DFT results

GGA-PBEsol predicts that V7Fe6 in R-3m has a net magnetic moment of 0.33 μB per atom.

r²SCAN gives Sr2NiGaO5 in Ima2 a net magnetic moment of 0.11 μB per atom.

GGA-PBE predicts that L12 MnPt3 (FM state) has a net magnetic moment of 1.05 μB per atom. When MnPt3 (Pm-3m) is measured, the saturation moment per atom is 1.01 μB.

PBE+U gives Sr3CaMn2O8 in P4mm a net magnetic moment of 0.00 μB per atom.

GGA-PBEsol predicts that KEuPd5Zn5 in Cmm2 (lattice fixed to that of KEuPd5Cu5) has a net magnetic moment of 0.58 μB per atom.

GGA-PBE predicts that an atomically thin sheet of Fe2SbCl has a net magnetic moment of 1.32 μB per atom.

r²SCAN gives MnFeIr2O6 in C2/m a net magnetic moment of 0.04 μB per atom.

GGA-PBEsol gives B2 ErZn in Pm-3m a net magnetic moment of 1.19 μB per atom.